First-principles data

crystal  space group  system  functional  remark  result  experiment
CeLi8O6  R-3, rhombohedral  V_Li^0 (3-fold site), 30-site supercell, all Δμ = 0 relative to the elemental phases  SevenNet-0+D3(BJ) (machine-learned potential)  -  formation energy 3.6 eV  -
Al3As2In3N4  P3m1, trigonal  V_Al^0 (site 3 of 3), cell size N_atoms = 36  GGA-PBEsol  -  electronic DOS in a window of about ±0.4 eV centered on the Fermi energy 0.113 states/eV per atom  -
RhTe2  Pa-3  -  rVV10  -  calculated bandgap 0.0 eV  band gap 0 eV (a metal, no gap)
(11-20)-oriented PbSSeSn surface  R3m, rhombohedral  4.2 Å thin film  GGA-PBEsol  -  mean distance to the closest neighbouring atom 2.667 Å; slab thickness between the outermost nuclei 2.096 Å; shortest interatomic distance d_min 2.606 Å  -
Cu3AsS4  Pmn21  Se substituting for S (site 2 of 3), 1 in 16  GGA-PBE  -  lattice parameter a 7.506 Å; b 6.526 Å; cell length c 6.222 Å; mean dopant-site bond length (CN = 4) 2.428 Å; atomic volume change ΔΩ/Ω0 1.086 %  -
CoRh  P-6m2, hexagonal  -  RPBE  doubtful: it includes the strain energy of another functional's geometry  ΔEf 0.0 eV atom⁻¹  -
(001)-oriented BFe surface  Pnma, orthorhombic  5.9 Å thin film  revPBE  -  vacuum work function 4.4 eV  BFe (Pnma): work function 3.6 eV
NaCdSb  Pnma  (010) surface, 7.1 Å film  LDA  -  VBM depth below vacuum 4.4 eV  -